Simulation summary

At the PBEsol level, Ti (Fm-3m) shows a cell volume per atom of 16.6 Å³ per atom. Experiment gives Ti (P63/mmc) a volume of 17.66 Å³/atom (diffraction).
According to MACE-MPA-0 (machine-learned potential), the La-Lu-Sc compound La6LuSc (Pmm2) (2 + 2 superlattice) has a cell volume per atom of 34.4 Å³ per atom.
At the PET-OMat-S (machine-learned potential) level, the Bi-Zn compound Bi2Zn (I4/mmm) shows a cell volume per atom of 27.3 Å³ per atom.
According to PET-OMAD-S (machine-learned potential), MgZnHgTe3 (magnesium zinc mercury telluride) (Imm2) has a cell volume per atom of 31.9 Å³ per atom.
According to PBE+D3(BJ), 1T-HfS2 (P-3m1) has a cell volume per atom of 21.5 Å³ per atom.
According to PW91, wurtzite AlAs has a cell volume per atom of 23.5 Å³ per atom. In experiments on AlAs (F-43m), the volume is 22.67 Å³/atom (diffraction).
According to PET-OMAD-S (machine-learned potential), Ta2Nb2C2TeS (Pmn21) (2 + 2 superlattice) has a cell volume per atom of 14.6 Å³ per atom.
At the PBE+D4 level, CdMg3Se2S2 (Cm) (1 + 1 superlattice) shows a cell volume per atom of 24.9 Å³ per atom.